First-principles data

SrPt3Ga2 (P6/mmm) was studied in r2SCAN, where its a equals 5.667 angstrom and its c-axis lattice parameter equals 3.962 angstrom.
Within r2SCAN, tetragonal intermetallic ZrNi2Al5 (I4/mmm, No. 139) is found to have an a of 3.998 angstrom, a c-axis lattice parameter of 14.48 angstrom, a theoretical density of 4.930 g cm⁻³, a mean distance to the closest neighbouring atom of 2.503 angstrom and a shortest interatomic distance of 2.395 angstrom. As measured, it has a = 4.01 Å (tetragonal).
Within r2SCAN, a substitutional N impurity at the O site (N_O) in rhombohedral bismuth gallium oxide BiGaO3 (R-3, No. 148) (1 in 24) is found to have an a of 5.142 angstrom, a c-axis lattice parameter of 20.45 angstrom, an average nearest-neighbor distance at the 3-coordinate dopant site of 2.043 angstrom and a relative change in volume per atom of 0.733 %.
A substitutional Mn impurity at the Ge site (Mn_Ge) in thortveitite-type Ge2In2O7 (1 in 6) was studied in HSE06, where its a equals 6.574 angstrom, its length of lattice vector b equals 8.863 angstrom, its c-axis lattice parameter equals 5.002 angstrom, its average nearest-neighbor distance at the 4-coordinate dopant site equals 1.787 angstrom and its relative change in volume per atom equals 0.057 %.
Within r2SCAN, a substitutional Si impurity at the Ga site (Si_Ga) in hexagonal intermetallic Zr2Pt2GaAl (P-6m2, No. 187) (1 in 6) is found to have an a of 4.449 angstrom, a c-axis lattice parameter of 6.030 angstrom, an average nearest-neighbor distance at the 3-coordinate dopant site of 2.509 angstrom and a relative change in volume per atom of -0.232 %.
Si substituting for S (site 2 of 3) in GeS2 (Fdd2) (1 in 24) was studied in PBEsol, where its a equals 10.97 angstrom, its length of lattice vector b equals 21.99 angstrom, its c-axis lattice parameter equals 8.325 angstrom, its average nearest-neighbor distance at the 2-coordinate dopant site equals 2.404 angstrom and its relative change in volume per atom equals 1.264 %.
A substitutional Sb impurity at the Ge site (Sb_Ge) in orthorhombic GeOSr3 (Pnma, No. 62) (25% Sb) was studied in r2SCAN, where its a equals 7.138 angstrom, its length of lattice vector b equals 10.19 angstrom, its c-axis lattice parameter equals 7.138 angstrom, its average nearest-neighbor distance at the 8-coordinate dopant site equals 3.516 angstrom and its relative change in volume per atom equals 0.644 %.
A substitutional Zn impurity at the Al site (Zn_Al) in tetragonal iron aluminum silicide FeAlSi (I4mm, No. 107) (1 in 9) was studied in PBEsol, where its a equals 3.027 angstrom, its c-axis lattice parameter equals 7.805 angstrom, its average nearest-neighbor distance at the 10-coordinate dopant site equals 2.549 angstrom and its relative change in volume per atom equals -0.532 %.
A substitutional Sn impurity at the In site (Sn_In) (site 3 of 5) in monoclinic ordered InP0.4Sb0.6 (Cm, No. 8) (1 in 15) was studied in r2SCAN, where its a equals 7.762 angstrom, its length of lattice vector b equals 4.480 angstrom, its c-axis lattice parameter equals 18.30 angstrom, its average nearest-neighbor distance at the 4-coordinate dopant site equals 2.689 angstrom and its relative change in volume per atom equals 0.592 %.
A substitutional S impurity at the Te site (S_Te) in chalcopyrite CuInTe2 (1 in 16) was studied in r2SCAN, where its a equals 6.198 angstrom, its c-axis lattice parameter equals 12.36 angstrom, its average nearest-neighbor distance at the 4-coordinate dopant site equals 2.441 angstrom and its relative change in volume per atom equals -2.100 %.
cubic intermetallic Mg4Bi3 (I-43d, No. 220) was studied in r2SCAN, where its a equals 8.986 angstrom.
A substitutional In impurity at the Mg site (In_Mg) in orthorhombic ordered Mg0.5Zn1.5Ga (Immm, No. 71) (1 in 6) was studied in r2SCAN, where its a equals 4.098 angstrom, its length of lattice vector b equals 7.966 angstrom, its c-axis lattice parameter equals 12.56 angstrom, its average nearest-neighbor distance at the 15-coordinate dopant site equals 3.096 angstrom and its relative change in volume per atom equals 1.519 %.
Within r2SCAN, a substitutional Ti impurity at the Sc site (Ti_Sc) (site 2 of 2) in rhombohedral scandium cadmium tin oxide Sc2CdSnO6 (R3, No. 146) (1 in 8) is found to have an a of 5.413 angstrom, a c-axis lattice parameter of 14.46 angstrom, an average nearest-neighbor distance at the 6-coordinate dopant site of 2.084 angstrom and a relative change in volume per atom of -0.563 %.
monoclinic intermetallic Fr2Ga3 (Cm, No. 8) was studied in r2SCAN, where its a equals 8.914 angstrom, its length of lattice vector b equals 17.29 angstrom and its c-axis lattice parameter equals 14.10 angstrom.
Within r2SCAN, a substitutional O impurity at the N site (O_N) (site 1 of 2) in ε-Fe2N (1 in 9) is found to have an a of 4.952 angstrom, a c-axis lattice parameter of 4.466 angstrom, an average nearest-neighbor distance at the 6-coordinate dopant site of 2.075 angstrom and a relative change in volume per atom of 0.789 %.
Zr substituting for Ti in BeTi (Pm-3m) (1 in 32) was studied in r2SCAN, where its a equals 2.935 angstrom, its average nearest-neighbor distance at the 8-coordinate dopant site equals 2.602 angstrom and its relative change in volume per atom equals 0.843 %.
CoC4N2H8O4 (C2/m) was studied in HSE06+D3, where its a equals 7.619 angstrom, its length of lattice vector b equals 8.231 angstrom, its c-axis lattice parameter equals 5.515 angstrom, its theoretical density equals 2.098 g cm⁻³, its mean distance to the closest neighbouring atom equals 1.173 angstrom and its conventional unit cell angle β equals 108.6 degrees. Experimentally, CoC4N2H8O4 (C2/m) has a = 7.648, b = 8.299, c = 5.494 Å (120 K, X-ray diffraction, on the paper's own axes).
Within PBEsol, double perovskite CeIrO6Sr2 is found to have an a of 5.789 angstrom, a length of lattice vector b of 5.843 angstrom, a c-axis lattice parameter of 9.991 angstrom, a theoretical density of 7.223 g cm⁻³, a mean distance to the closest neighbouring atom of 2.123 angstrom and a conventional unit cell angle β of 124.8 degrees. Experimentally, it has a = 5.834, b = 5.844 Å (powder, 295 K, X-ray Rietveld, on the paper's own axes).
Within r2SCAN, Cd3ZnS4 (Cc) is found to have an a of 14.10 angstrom, a length of lattice vector b of 8.142 angstrom and a c-axis lattice parameter of 7.025 angstrom.
Within HSE06, RaBiO2I (C2/c) is found to have an a of 6.207 angstrom, a length of lattice vector b of 14.86 angstrom and a c-axis lattice parameter of 5.865 angstrom.
Within r2SCAN, a substitutional Ru impurity at the Ag site (Ru_Ag) in monoclinic Ag2CO3 (P21/m, No. 11) (1 in 12) is found to have an a of 3.170 angstrom, a length of lattice vector b of 9.654 angstrom, a c-axis lattice parameter of 4.915 angstrom, an average nearest-neighbor distance at the 3-coordinate dopant site of 2.196 angstrom and a relative change in volume per atom of -0.085 %.
Ag2GaS3 (Cc) was studied in r2SCAN, where its a equals 6.811 angstrom, its length of lattice vector b equals 12.16 angstrom and its c-axis lattice parameter equals 6.673 angstrom.
Within r2SCAN, inverse Heusler CoFe2Si is found to have an a of 5.566 angstrom. Experimentally, CoFe2Si (F-43m) has a = 5.64 Å (polycrystal, 295 K, powder X-ray diffraction).
Within r2SCAN, Y2Sb (I4/mmm) is found to have an a of 4.446 angstrom, a c-axis lattice parameter of 17.03 angstrom, a theoretical density of 5.912 g cm⁻³, a mean distance to the closest neighbouring atom of 3.131 angstrom and a shortest interatomic distance of 3.124 angstrom.